formula; space group; case; expt.; functional; result
gamma-KNO3; -; -; KNO3 (niter, Pnma): formation enthalpy = -117.76 kcal/mol (298 K); r²SCAN+rVV10; energy of formation -1.11 eV/atom
LuHg2F7; Fd-3m; -; -; r2SCAN; energy of formation -2.55 eV/atom
Cs2NiPdF6; R3m; -; -; r²SCAN+U; energy of formation -2.38 eV/atom
Ca2MnGe2; Cmcm; -; -; PBE; "largest atomic moment 3.34 μB; magnetisation 0.00 T; size of the spin polarisation at Fermi level 0.0 %; lead of parallel spins over the best other order -246 meV per magnetic atom"
ThOF2; P63/mmc; -; -; HSE06; calculated least direct gap 7.15 eV
BaCo2Al9; P6/mmm; double counting: fixed, kelvin: 600; BaCo2Al9 (hexagonal BaFe2Al9 type, P6/mmm): band gap = 0 eV (metallic, no gap); PBEsol+DMFT at 600 K with a fixed double counting, paramagnetic; "paramagnet's gap by DMFT 0.0 eV; mass enhancement by DMFT 1.1; electronic heat capacity coefficient γ by DMFT, per formula unit 4.5 mJ/(mol K²); paramagnet's largest lasting local moment along one axis by DMFT 0.0 μB; largest instantaneous local moment along one axis by DMFT 1.29 μB"
PbZrF8; Pc; -; -; r²SCAN+rVV10; energy of formation -3.09 eV/atom
TiVF6; Fm-3m; -; -; r2SCAN; "density 3.00 g/cm³; energy above competing phases -43 meV/atom; cohesive energy 5.34 eV/atom"
RuIF5; P-1; -; -; r²SCAN+rVV10; "largest atomic moment 1.52 μB; magnetisation 0.00 T; lead of parallel spins over the best other order -4.6 meV per magnetic atom"
anti-K2NiF4-type Ca4As2O; -; -; -; HSE06; calculated band gap 1.94 eV
LiFeTiO4; Imma; -; -; r2SCAN; "density 3.95 g/cm³; cohesive energy 5.68 eV/atom"
LiCaTiF6; P-31c; -; -; r2SCAN; volume 12.6 Å³/atom